{"formula": "BaBe₃Se₄", "sg": "C2/m, #12", "xc": "r2SCAN+rVV10", "volume [Å³/atom]": 22.1}
{"formula": "hexagonal VB₂", "xc": "DFT-r2SCAN", "average surface energy of the equilibrium crystal shape [J/m2]": 2.15, "equilibrium crystal shape (ECS) flatness": 1.11, "elongation of the equilibrium morphology": 1, "sphericity of the Wulff shape": 0.88, "nanoparticle formation energy (size 5 nm) [eV per atom]": -0.632}
{"formula": "DyMgSi(112) surface", "sg": "Pnma, #62", "xc": "DFT-r2SCAN", "γ_surf [J/m2]": 1.12}
{"formula": "Ag₂ZrCl₆", "sg": "P3̄1m, #162", "xc": "r2SCAN+rVV10", "calculated Eg^dir [eV]": 2.70}
{"formula": "HF with TFA additive at 260 °C, 3000 Pa", "xc": "PySCF (B3LYP, small basis)", "remark": "the pressure is the additive's, beside 1,000 Pa of HF", "helper-assisted transition-state energy on nitride [eV]": -0.44, "proportion of the nitride etch rate attributable to the co-reactant": 0.60, "transition state energy on oxide with the additive [eV]": 0.11, "log10 of the selectivity ratio in favor of nitride": 2.13}
{"formula": "LaCuSb₂", "sg": "P4/nmm, #129", "experiment": "band gap 0 eV (a metal, no gap)", "xc": "DFT-r2SCAN", "calculated bandgap energy [eV]": 0.00}
{"formula": "ThSnF6", "sg": "P21", "xc": "DFT-HSE06", "calculated bandgap energy [eV]": 5.82}
{"formula": "CsNiGe", "sg": "Pnma", "xc": "DFT-r2SCAN", "net magnetic moment μ [Bohr magnetons per atom]": 0.00}
{"formula": "LaOS", "sg": "Cmce", "xc": "DFT-r2SCAN", "average surface energy of the equilibrium crystal shape [J/m2]": 0.73, "percentage of total facet area from the dominant form in the equilibrium morphology [%]": 63, "equilibrium crystal shape (ECS) flatness": 1.36, "elongation of the equilibrium morphology": 1, "sphericity of the Wulff shape": 0.91, "nanoparticle formation energy (size 5 nm) [eV per atom]": -2.782}
{"formula": "LaIrSi(112) surface", "sg": "I4₁md, #109", "xc": "RPBE", "RPBE energy barrier for dissociative chemisorption of N₂(g) [eV]": 1.19, "RPBE transition-state energy for N₂ dissociation [eV]": 1.19, "RPBE dissociative adsorption energy of N₂ (adjacent fragments) [eV]": 0.55}
{"formula": "Hf₂ReAl", "sg": "Fm3̄m, #225", "xc": "r2SCAN+rVV10", "density ρ [g cm⁻³]": 13.24, "energy relative to the most stable decomposition products [meV atom⁻¹]": 77, "cohesive energy of the solid [eV per atom]": 6.68, "DOS(EF) [per eV per atom]": 0.33}
{"formula": "SrLuY3Si4", "sg": "Pmmn", "xc": "DFT-r2SCAN", "formation enthalpy [eV per atom]": -0.73}
{"formula": "AcPtSi(101̄2) surface", "sg": "P6₃/mmc, #194", "xc": "DFT-r2SCAN", "WF [eV]": 3.36}
{"formula": "Cu₂MgGeTe₄", "sg": "I4̄, #82", "xc": "r2SCAN+rVV10", "volume [Å³/atom]": 28.0}
{"formula": "BaNiTeO₆", "sg": "P312, #149", "xc": "r2SCAN+U", "density ρ [g cm⁻³]": 5.40, "energy relative to the most stable decomposition products [meV atom⁻¹]": 5}
{"formula": "MoSe2: monolayer MoSe2 with 1 F, 1 Mo and 1 O added, and 1 Se removed, structure 5e9f6b", "xc": "Our DFT code (PBEsol)", "E − E_initial [eV]": 3.41}
{"formula": "carbon-doped GaP with a dopant concentration of 10^19.45 cm⁻³, annealed at 550 °C after growth at 845 °C, an anion share of 0.5 and a hydrogen pressure of 10^0 bar", "xc": "Our DFT code (r2SCAN)", "log₁₀ of the valence-band hole concentration in cm⁻³": 18.63, "acceptor ionization energy [eV]": 0.0392, "μ − μ_sat [eV]": 1.46}
{"formula": "Pd8P", "sg": "Cmmm", "case": "(151) surface", "xc": "DFT-r2SCAN", "γ_surf [J/m2]": 1.45}
{"formula": "Ba₃Ga₃SiH", "sg": "Imm2, #44", "xc": "r2SCAN+rVV10", "density ρ [g cm⁻³]": 4.92, "energy relative to the most stable decomposition products [meV atom⁻¹]": 91, "cohesive energy of the solid [eV per atom]": 3.37, "DOS(EF) [per eV per atom]": 0.56}
{"formula": "LiCuTa₂S₄", "sg": "R3̄m, #166", "xc": "BEEF-vdW", "density ρ [g cm⁻³]": 6.86}
{"formula": "ReO3-type UO₃", "experiment": "band gap 2.17 eV (experimental value quoted from Idriss)", "xc": "DFT-HSE06", "calculated bandgap energy [eV]": 3.25}
{"formula": "Er₂Ru₂Tl", "sg": "Cmmm, #65", "xc": "DFT-r2SCAN", "formation enthalpy [eV per atom]": -0.34}
{"formula": "cubic antiperovskite Ca₃SiO(110) surface", "xc": "DFT-PBE", "WF [eV]": 1.82}
{"formula": "CsCu₂Cl₃", "sg": "Cmcm, #63", "experiment": "CsCu2Cl3 (Cmcm): optical gap 4.33 eV (film, 90 K, optical absorption)", "xc": "DFT-HSE06", "calculated bandgap energy [eV]": 3.70}
{"formula": "Si: silicon with 3 As added and 2 Si removed, in charge state +2, structure 147fa9", "xc": "Our DFT code (PBEsol)", "E − E_initial [eV]": -0.10}
{"formula": "gamma′-Ni3Al", "sg": "Pm-3m", "experiment": "saturation moment per atom 0.0575 μB (L12)", "xc": "DFT-PBE", "net magnetic moment μ [Bohr magnetons per atom]": 0.18}
{"formula": "RbPmF₄", "sg": "P4/mmm, #123", "xc": "DFT-r2SCAN", "depth of the hole polaron level [eV]": 4.31, "self-trapping energy EST of a hole [eV]": 1.61}
{"formula": "RbIr2B2", "sg": "I4/mmm", "xc": "DFT-r2SCAN", "net magnetic moment μ [Bohr magnetons per atom]": 0.00}
{"formula": "BaY2NiO5", "sg": "P4/mbm", "xc": "DFT-r2SCAN", "incompressibility [GPa]": 155}
{"formula": "EuPb2Sb2", "sg": "P-3m1", "xc": "r2SCAN+rVV10", "formation enthalpy [eV per atom]": -0.52}
{"formula": "Ta₂VB₆", "sg": "P6/mmm, #191", "xc": "DFT-r2SCAN", "density ρ [g cm⁻³]": 10.03, "energy relative to the most stable decomposition products [meV atom⁻¹]": 41, "cohesive energy of the solid [eV per atom]": 7.13, "DOS(EF) [per eV per atom]": 0.29}
{"formula": "LiAl(CO₃)₂", "sg": "R3̄, #148", "xc": "DFT-HSE06", "calculated bandgap energy [eV]": 6.86}